Computed values

Task: estimate the Hartree-Fock result for AgC2Cs (P4_2/mmc, No. 131).
Answer: calculated band gap 9.1 eV

Q: What does PBEsol give for wurtzite SZn (P6_3mc, No. 186) (at 6 GPa)?
A: The calculated band gap is 2.4 eV.
Experiment gives SZn (2H, P63mc) at ambient pressure a band gap of 3.91 eV (2 K, gap at Gamma).

Q: What does DSH give for NaK3Br4 (Cmmm)?
A: The calculated band gap is 7.5 eV.

Q: What does HISS give for Fr4Na4SeTe3 (I4mm, No. 107)?
A: The calculated band gap is 2.7 eV.

Q: What does WC give for C6Nb2TaVW2 (Amm2, No. 38)?
A: The calculated band gap is 0.0 eV.

Task: estimate the B1WC result for HgIn2SeTe3 (P1).
Answer: calculated band gap 1.3 eV

Task: estimate the HSE06 result for Al3N4Sc (P3m1, No. 156).
Answer: calculated band gap 4.3 eV

Q: What does HISS give for Zr2BiSb (R3m)?
A: The calculated band gap is 0.0 eV.

Q: What does HLE17 give for SnTiO3 (P21/m)?
A: The calculated band gap is 2.0 eV.
Experimentally, SnTiO3 (R-3) has a band gap of 1.82 eV (powder, diffuse reflectance).

Task: estimate the optB88-vdW result for InKSe2 (P-3m1, No. 164).
Answer: calculated band gap 1.0 eV
Experiment gives InKSe2 (C2/c) a band gap of 2.71 eV (film, UV/visible spectroscopy).

Q: What does DD-r2SCANH give for alpha-Ga4GeO8?
A: The calculated band gap is 5.7 eV.

Task: estimate the WC result for AlI6InNa4 (C2/m, No. 12).
Answer: calculated band gap 2.0 eV